Calculated properties

| Compound | Space group | Case | Theory | Remark | Result | measured |
|---|---|---|---|---|---|---|
| zinc-blende cadmium sulfide | - | - | MACE-MPA-0 (machine-learned potential) | - | volume 26 Å3/atom | volume = 24.81 Å³/atom (diffraction) |
| delafossite YCuO2 | R-3m | - | PBEsol | - | m<sub>e</sub>* 0.65 m0 | - |
| InBP<sub>2</sub> | P3m1 | - | PBEsol | - | volume 18 Å3/atom | - |
| lanthanum aluminum germanide | I4<sub>1</sub>md | - | PET-OMat-S (machine-learned potential) | - | volume 24 Å3/atom | volume = 23.23 Å³/atom (diffraction) |
| TaIr<sub>2</sub>Al intermetallic | P4/mmm | - | MACE-MPA-0 (machine-learned potential) | without LO-TO splitting | ω<sub>max</sub>(Γ) 308 cm⁻¹ | - |
| Cr3Si-type V<sub>3</sub>As | - | - | PBEsol | - | Voigt–Reuss–Hill shear modulus 116.7 GPa; VRH-averaged elastic modulus E 296.0 GPa; elastic tensor component C<sub>11</sub> 392.2 GPa; elastic tensor component C<sub>12</sub> 123.3 GPa; elastic tensor component C<sub>44</sub> 106.1 GPa; ν (Hill average) 0.268 | - |
| cubic BaSnO3 | Pm-3m | at 20 GPa | PBE+D3(BJ)+SOC | doubtful | hole effective mass (harmonic mean over directions) 0.928 m0 | - |
| Pt<sub>2</sub>Al<sub>3</sub> intermetallic | P-3m1 | biaxial ε<sub>∥</sub> = +3%, (0001) plane | PBEsol | - | volume 17 Å3/atom | - |
| cubic perovskite potassium tantalate | - | external pressure of 4 GPa | PBEsol | without LO-TO splitting | ω<sub>max</sub>(Γ) 560 cm⁻¹ | KTaO3 (Pm-3m) at ambient pressure: highest zone-centre phonon = 546 cm⁻¹ (single crystal, 300 K, hyper-Raman scattering) |
| γ-titanium aluminide | P4/mmm | - | EAM (force field) | - | volume 17 Å3/atom | - |
| molybdenum vanadium carbide (MoVC<sub>2</sub>) | R-3m | - | optB88-vdW | - | volume 10 Å3/atom | - |
| titanium tungsten germanide (TiWGe<sub>4</sub>) | P4/mmm | - | PBEsol | - | ΔE<sub>f</sub> -0.2 eV atom⁻¹ | - |
| AlBNP | P3m1 | +1% [11-20] uniaxial strain, lateral dimensions fixed | PBEsol | - | theoretical lowest direct bandgap 1.183 eV | - |
| IrCu<sub>2</sub> intermetallic | I4/mmm | - | r2SCAN+SOC | - | theoretical bandgap energy 0.0 eV | - |
| magnesium zinc oxide (MgZnO<sub>2</sub>) | R-3m | biaxial ε<sub>∥</sub> = +4.5%, (0001) plane | rigid-ion Morse (force field) | - | volume 10 Å3/atom | - |
| cesium potassium fluoride (CsK<sub>3</sub>F<sub>4</sub>) | Pm-3m | - | PBE+D3(BJ) | - | m<sub>e</sub>* 0.53 m0 | - |